YbBiO4 (I41/amd) / HSE06 (remark: 4f levels left out) / computed band-gap energy 2.5 eV
Pt2PdTeSe5 (Cm) / GGA-PBEsol / Voigt–Reuss–Hill shear modulus 36.19 GPa / modulus of elasticity (Hill average) 92.36 GPa / Poisson's ratio νH in the Hill approximation 0.276 / longitudinal acoustic velocity (polycrystalline average) 3.567 km s⁻¹ / polycrystalline shear wave velocity 1.984 km s⁻¹ / ΘD (elastic) 240.6 K
ordered Si3.5Ge0.5C3 (R3m), at 2 GPa / r2SCAN+rVV10 / unit-cell edge length a 3.043 Å / c 60.37 Å / ρ 3.512 g/cm^3 / ⟨dNN⟩ 1.912 Å / min. Ge–1NN distance 2.477 Å / longest Ge–neighbour distance in the first coordination sphere 2.477 Å
Ca3ScAu4 (P4/mmm), -3% equibiaxial strain in (001) / r²SCAN / density of electronic states g(E) within roughly 0.2 eV on either side of the Fermi level 0.659 states/eV per atom / average of the two in-plane principal stresses (tension taken as positive) -2.945 GPa
Ba4BiI5 (Immm), under +2.25% shear between [010] and [001] / GW (G₀W₀@r2SCAN) / computed direct band gap 2.465 eV
C17H15NO4 (P1), at 4.5 GPa / DD-RSH-CAM / computed direct band gap 4.503 eV
FeCo5Pd (R3m), [11-20] axis strained uniaxially by -0.8% / GGA-PBEsol / unit-cell edge length a 2.531 Å / c 42.77 Å / ρ 9.651 g/cm^3 / ⟨dNN⟩ 2.447 Å / min. Co–1NN distance 2.419 Å / longest Co–neighbour distance in the first coordination sphere 2.637 Å
ordered Si0.5Sn0.5 (P3m1) / HSE06 / atomic volume 27 Å3/atom
La3RuGa2Zn3 (P-62m) / GGA-PBEsol / second-order elastic constant C33 121.5 GPa / second-order elastic constant C44 49.45 GPa / Poisson's ratio νH in the Hill approximation 0.296 / longitudinal acoustic velocity (polycrystalline average) 3.699 km s⁻¹ / ΘD (elastic) 239.9 K
CuInSeS (Cc) / GW (G₀W₀@r2SCAN) / computed band-gap energy 0.3 eV; vs measured: CuInSeS (alloy, I-42d): band gap = 1.2 eV
L12 FePd3 (Pm-3m) / r²SCAN / density of electronic states g(E) within roughly 0.2 eV on either side of the Fermi level 0.545 states/eV per atom / spin polarisation of the electronic states near the Fermi level -49.16 % / maximum local spin moment 3.579 Bohr magnetons; vs measured: ordered moment = 3 μB (Cu3Au (L1_2) type, ordered, for Fe, extrapolated to 0 K, neutron diffraction and magnetization)
SrScNi2Ga2 (P-3m1), lattice fixed to that of SrScPt2Ga2 / SevenNet-l3i5 (machine-learned potential) (remark: doubtful: a control may not isolate what it is meant to, or may not be quite as described) / Voigt–Reuss–Hill shear modulus 13.38 GPa / modulus of elasticity (Hill average) 35.82 GPa / second-order elastic constant C11 66.80 GPa / second-order elastic constant C12 31.12 GPa / second-order elastic constant C13 21.50 GPa / second-order elastic constant C33 55.24 GPa